Calculations on AgAlTe2 (P-3m1, #164) ((0001) in-plane biaxial strain of +3%) with PBE yield a ⟨v_F⟩ of 3.748 10⁵ m/s, a strain energy of 10.18 meV atom⁻¹ and an average of the two in-plane principal stresses (tension taken as positive) of 2.112 GPa. With PBE, we obtain for maldonite (Au2Bi) a formation energy from the elements of -0.06 eV/atom. Calculations on SrScC4 (C2/m, #12) with PBEsol yield a bulk modulus of 88 GPa. With PET-OMat-S (machine-learned potential), we obtain for LiVF3 (P63/mmc, #194) (remark: not the ground state) an average volume per atom of 17.2 Å³/atom. With r2SCAN, we obtain for GeSb2SeTe3 (Imm2, #44) (at p = 3 GPa) an average volume per atom of 29.2 Å³/atom. With vdW-DF-cx, we obtain for Nb2C (Pnma) (+0.8% uniaxial strain along [010]) an average volume per atom of 13.9 Å³/atom. With HSEsol, we obtain for TiO2 (P3221) a calculated E_g (direct) of 5.024 eV. Measurements on TiO2 (anatase, I41/amd) find a smallest direct gap of 3.5 eV. Calculations on Y2Ti2O5S2 (I4/mmm) with LDA yield an average volume per atom of 14.2 Å³/atom. With LAK, we obtain for TaTiRu2 (P4/mmm, #123) ((100) in-plane biaxial strain of +3%) a N(E) within ~0.2 eV of E_F of 0.701 states/eV per atom. With PBE, we obtain for ordered LiTa0.5Nb0.5O3 (R3, #146) ([0001] axis strained uniaxially by -0.8%) (remark: doubtful) an average electron effective mass of 1.41 m_e. Calculations on a sheet of MnBiSbTe4 with PBEsol yield an ionization energy of 4.50 eV. With PBEsol, we obtain for CaGa2 (P6/mmm) (started as P-3m1) a total density of states (TDOS) at E_F of 0.464 states/eV per atom, a ⟨v_F⟩ of 6.909 10⁵ m/s and an energy relative to the R-3m phase of -157.7 meV atom⁻¹. With PBEsol, we obtain for NiCuAl2 (P4/mmm) a Debye temperature Θ_D from the average sound velocity of 492.8 K. Calculations on wurtzite AlSb ((11-20) in-plane biaxial strain of -1%) with PBEsol yield a cell parameter a of 4.324 angstrom, a c-axis lattice parameter of 7.089 angstrom, a mass density of 4.267 g/cm^3, a mean distance to the closest neighbouring atom of 2.653 angstrom, a shortest Sb nearest-neighbour distance of 2.653 angstrom and a longest center-to-vertex distance in the Sb coordination polyhedron of 2.661 angstrom. Measurements on unstrained AlSb (F-43m) find a density of 4.28 g/cm³. Calculations on KSrCO3F (P-6m2, #187) ([0001] axis strained uniaxially by +0.75%) with PBEsol (remark: doubtful) yield a directionally averaged hole effective mass (harmonic mean) of 1.790 m_e. Calculations on rock-salt ZrAs with PW91 yield a N(E) within ~0.2 eV of E_F of 0.520 states/eV per atom and a ⟨v_F⟩ of 7.102 10⁵ m/s. Calculations on CaY2CrO6 (R-3, #148) (-3% biaxial strain in (0001), no Poisson relaxation) with BLYP yield a N(E) within ~0.2 eV of E_F of 0.550 states/eV per atom, a spin polarisation near the Fermi level of 100 % and a largest atomic spin magnetic moment of 1.845 μ_B. With r2SCAN+D3(BJ), we obtain for MgSn5O6 (Cm, #8) (at p = 5 GPa) a longest center-to-vertex distance in the O coordination polyhedron of 2.209 angstrom and a volumetric strain of -9.636 %. Calculations on ordered Na0.25Rb0.75H (Pmmm, #47) ([010] axis strained uniaxially by +0.5%) with HSE06@PBE yield a calculated E_g (direct) of 3.337 eV. Calculations on HfSnSe4 (P-3m1, #164) ((0001) in-plane biaxial strain of +0.8%) with LDA (remark: doubtful: the gap is so narrow that the bands may be crossed or inverted) yield a calculated energy gap of 0.14 eV. Calculations on Sr2TiPbO6 (Fm-3m) with PBE yield a bulk modulus of 138 GPa. With PBE, we obtain for GeSi2O6 (C2, #5) ([100] axis strained uniaxially by -2.4%) an average volume per atom of 13.4 Å³/atom. Calculations on Cs2SnBrI5 (I4mm, #107) with r2SCAN yield an average electron effective mass of 0.28 m_e. With HSE06@PBE, we obtain for Al4SbAs3 (P-43m) (+0.75% biaxial strain in the (001) plane) a calculated E_g (direct) of 1.283 eV. Calculations on La2FeAlO6 (P4/mmm, #123) with vdW-DF-cx yield a net magnetic moment μ of 0.25 Bohr magnetons per atom. Calculations on berlinite (AlPO4) (P3121) with MACE-MPA-0 (machine-learned potential) yield an average volume per atom of 14.0 Å³/atom. In the lab, it shows a volume of 12.86 Å³/atom (diffraction). Calculations on ZrTaSiSn (Pmmm) (at 12 GPa) with PBE yield a N(E) within ~0.2 eV of E_F of 0.500 states/eV per atom. Calculations on Na5InSe2S2 (P21, #4) ([001] axis strained uniaxially by -1%) with PBEsol yield an average volume per atom of 24.4 Å³/atom. With HSE06, we obtain for LaPb2NbO6 (P4/mmm, #123) a calculated E_g (direct) of 0.632 eV. Calculations on ordered CsI0.5Br0.5 (Fm-3m, #225) ((001) in-plane biaxial strain of -1.6%) with PBE yield an average volume per atom of 46.4 Å³/atom. Calculations on ordered Hf0.5Zr0.5VSi2 (Pmm2, #25) with PBEsol yield an average volume per atom of 15.3 Å³/atom. With PBE, we obtain for Cu2NiTi3S8 (R-3m, #166) ((0001) in-plane biaxial strain of +1.6%) a calculated energy gap of 0.00 eV.